Computed values

Task: estimate the DFT (r2SCAN) result for Ca3CdO4 (Cmmm) (-1.5% uniaxial strain along [100]).
Answer: theoretical band gap 3.28 eV

Q: What does PBE0 give for YPb$_{2}$TaO$_{6}$ (Amm2) (under uniaxial strain of +4.5% in the [010] direction, other dimensions fixed)?
A: The theoretical band gap is 4.60 eV.

Task: estimate the DFT (PBEsol) result for MnRu$_{3}$ (R$\bar{3}$m) (remark: not the ground state).
Answer: theoretical band gap 0.00 eV

Experimentally, MnAlGe (P4/nmm) has a band gap of 0 eV (metallic, no gap).
Task: estimate the DFT (PBE) result for Cu2Sb-type MnAlGe.
Answer: theoretical band gap 0.00 eV

Task: estimate the PBE+D3(BJ) result for In$_{4}$SbP$_{3}$ (P$\bar{4}$3m) (remark: doubtful: the gap is so narrow that the bands may be crossed or inverted).
Answer: theoretical band gap 0.12 eV

Task: estimate the r2SCAN+D3(BJ) result for trigonal Nb3ReS4Se4 (P3m1) ((0001) biaxial strain, ε = +1%).
Answer: theoretical band gap 0.00 eV

Task: estimate the AM05 result for PbSi$_{6}$C$_{4}$Ge$_{3}$ (R3m).
Answer: theoretical band gap 0.00 eV

Q: What does DFT (r2SCAN) give for Ga3Al3As2Sb4 (Cm) (-2.4% biaxial strain in the (100) plane)?
A: The theoretical band gap is 0.51 eV.

Task: estimate the DFT (PBE) result for CuBiF$_{4}$ (R$\bar{3}$m) (P = 2.5 GPa).
Answer: theoretical band gap 0.86 eV

As measured, Si0.5Ge0.5 (alloy, amorphous) has an optical gap of 1.43 eV (film, hydrogenated a-Si,Ge:H, about 50 at.% Ge, magnetron sputtered, Tauc plot).
Task: estimate the PBEsol+SOC result for wurtzite SiGe.
Answer: theoretical band gap 0.29 eV

Task: estimate the DFT (PBEsol) result for Pb$_{5}$SSe$_{2}$Te$_{2}$ (R3m).
Answer: theoretical band gap 0.34 eV

Task: estimate the HSE06@PBE result for GeSiO4 (C2).
Answer: theoretical band gap 6.20 eV

Q: What does DFT-LDA give for Al2SeS (P-6m2) (on the lattice of Ga2SeS)?
A: The theoretical band gap is 0.93 eV.

In the lab, ScNiSb (F-43m) shows a band gap of 0.38 eV (Arrhenius fit of resistivity).
Task: estimate the hybrid DFT (HSE06) result for half-Heusler ScNiSb.
Answer: theoretical band gap 0.40 eV

Q: What does hybrid DFT (HSE06) give for Sr2ZrTiO6 (P4mm) (on the lattice of Ba2ZrTiO6)?
A: The theoretical band gap is 4.10 eV.

In experiments on Ga0.5In0.5P (alloy, F-43m), the band gap is 1.9 eV (298 K, direct, random alloy (disordered Ga/In)).
Task: estimate the hybrid DFT (HSE06) result for InGaP$_{2}$ (P3m1).
Answer: theoretical band gap 1.36 eV

Q: What does HSE06@PBE give for SrSe$_{2}$ (I4/mcm)?
A: The theoretical band gap is 1.37 eV.

Q: What does DFT (PBE) give for GeZr$_{2}$O$_{6}$ (C2) (under uniaxial strain of +1.5% in the [001] direction, other dimensions fixed)?
A: The theoretical band gap is 4.46 eV.

Q: What does GW (G₀W₀@PBEsol) give for In2GaAlO6 (R3) (+3% biaxial strain in the (0001) plane)?
A: The theoretical band gap is 3.24 eV.

Q: What does WC give for ZrTi$_{2}$TaSi$_{8}$ (Pmm2)?
A: The theoretical band gap is 0.00 eV.

When Ga2AlN3 (alloy, P63mc) is measured, the band gap is 4.09 eV (film, photoluminescence peak).
Q: What does HSE06@PBE give for Ga$_{2}$AlN$_{3}$ (P3m1) (P = 16 GPa)?
A: The theoretical band gap is 4.25 eV.

Measurements on TiO2 (anatase, I41/amd) find a band gap of 3.29 eV.
Task: estimate the DFT (PBE) result for fluorite TiO$_{2}$.
Answer: theoretical band gap 1.10 eV

Task: estimate the LDA (VWN) result for Zr$_{2}$GeSiS$_{2}$ (P$\bar{4}$m2) ((001)-plane biaxial strain: +1.6%).
Answer: theoretical band gap 0.00 eV

Q: What does DFT (PBE) give for Ba2NbTiO6 (P4/mmm)?
A: The theoretical band gap is 0.00 eV.

Task: estimate the HSE06@PBE result for Mg$_{4}$GeSnO$_{8}$ (P3m1).
Answer: theoretical band gap 4.39 eV

Q: What does PBEsol+U give for brannerite-type CuV$_{2}$O$_{6}$ (C2/m) (remark: doubtful)?
A: The theoretical band gap is 0.00 eV.

Task: estimate the hybrid DFT (HSE06) result for GeSb2S4 (R3m) (at 6 GPa) (remark: doubtful: the gap is so narrow that the bands may be crossed or inverted).
Answer: theoretical band gap 0.13 eV

Q: What does WC give for Zr2TiGeO8 (Cm)?
A: The theoretical band gap is 3.16 eV.

Task: estimate the GW (G₀W₀@PBE) result for double perovskite LiBa$_{2}$ReO$_{6}$ (Fm$\bar{3}$m).
Answer: theoretical band gap 3.38 eV

Task: estimate the DFT (r2SCAN) result for TiSiC$_{2}$ (P6$_{3}$mc) ((0001)-plane biaxial strain: -1%).
Answer: theoretical band gap 1.14 eV

Task: estimate the PBE0@PBE result for SnZr$_{2}$N$_{4}$ (Imma).
Answer: theoretical band gap 3.11 eV

Task: estimate the PBE0 result for In$_{2}$AlSbAs$_{2}$ (I$\bar{4}$m2).
Answer: theoretical band gap 1.01 eV